Computed values

PW91 predicts that alpha-quartz SiO2 has an energy per atom referenced to the P41212 structure of 8.97 meV atom⁻¹.

MACE-MPA-0 (machine-learned potential) predicts that LuLaMgSe4 (space group I4mm) has a formation energy per atom of -1.4 eV per atom.

PBEsol gives Heusler Zn2CuAu (space group Fm-3m) a mean density of states in a window of roughly ±0.2 eV centred on EF of 0.237 states/eV per atom and an average band velocity magnitude at EF of 13.73 10⁵ m/s.

r2SCAN+D3(BJ) predicts that GaInSSe (space group R3m) (uniaxial [11-20] strain of +3%) has a mean lateral strain ε_lat of -0.841 %.

WC gives ordered Sn0.5Si0.5O2 (space group P-3m1) an atomic volume of 23 Å3/atom.

PBE gives HfTiSr2O6 (space group P4/mmm) an a of 4.055 Å, a length of lattice vector c of 8.043 Å, a calculated density of 6.248 g/cc, a mean distance to the closest neighbouring atom of 2.149 Å, a minimum distance from Sr to its nearest neighbors of 2.785 Å and a maximum first-shell bond length around strontium of 2.928 Å.

In experiments on unstrained ZnK4P2 (R-3m), the volume is 34.53 Å³/atom (diffraction). revPBE predicts that ZnK4P2 (space group R-3m) ((0001) in-plane biaxial strain of +0.5%) has an atomic volume of 36 Å3/atom.

Experimentally, VC (Fm-3m) has a Poisson's ratio of 0.22 (cubic). PBE gives rock-salt VC a single-crystal elastic constant C44 of 193.8 GPa, a νH of 0.214, a polycrystalline longitudinal sound velocity of 10.11 km/s, a polycrystalline transverse sound velocity of 6.096 km/s and an elastic Debye temperature θD of 966.2 K.

Measurements on Te (P3121) find a shear modulus of 15.5 GPa (trigonal, polycrystal, 293 K), a Young's modulus of 41 GPa, a C11 of 32.57 GPa (single crystal), a C12 of 8.45 GPa (single crystal), a C13 of 24.5 GPa (single crystal) and a C33 of 72.2 GPa (single crystal, 295 K, sound velocity). LDA gives trigonal Te (remark: doubtful) a shear modulus (VRH average) of 27.45 GPa, an E_Hill of 68.39 GPa, a single-crystal elastic constant C11 of 68.91 GPa, a single-crystal elastic constant C12 of 16.84 GPa, a single-crystal elastic constant C13 of 39.64 GPa and a single-crystal elastic constant C33 of 92.12 GPa.

PBE predicts that rock-salt InSb (uniaxial [111] strain of +0.5%) (remark: doubtful: the k-mesh, or the interpolation on it, may be too coarse) has a mean density of states in a window of roughly ±0.2 eV centred on EF of 0.620 states/eV per atom and an average band velocity magnitude at EF of 9.976 10⁵ m/s.

PBEsol predicts that ordered Ge0.5Si0.5O2 (space group C2221) has an a of 7.042 Å, a lattice parameter b of 7.046 Å, a length of lattice vector c of 6.997 Å, a calculated density of 3.151 g/cc, a mean distance to the closest neighbouring atom of 1.660 Å and a minimum distance from Ge to its nearest neighbors of 1.759 Å.

PBEsol predicts that CoFe7 (space group P-6m2) (pressurized to 4 GPa) has an atomic volume of 10 Å3/atom.

When unstrained TiPbO3 (P4mm) is measured, the volume is 12.67 Å³/atom (158 K, diffraction). r2SCAN gives tetragonal perovskite TiPbO3 (uniaxial [110] strain of +0.8%) an atomic volume of 13 Å3/atom.

PBE gives Rh3La4 (space group I-43d) ((110) in-plane biaxial strain of +1%) a mean density of states in a window of roughly ±0.4 eV centred on EF of 0.586 states/eV per atom, a strain energy of 1.125 meV atom⁻¹ and an average in-plane stress (σxx + σyy)/2 (tensile > 0) of 0.742 GPa.

PBEsol gives PtZrSi (space group Pnma) ((001) in-plane biaxial strain of -3%) a strain energy of 35.34 meV atom⁻¹ and an average in-plane stress (σxx + σyy)/2 (tensile > 0) of -12.24 GPa.

EAM (force field) predicts that Pt2AuAg (space group Pmm2) has a frequency of the lowest Γ-point optical mode (negative values denote imaginary frequencies) of 58.00 cm-1.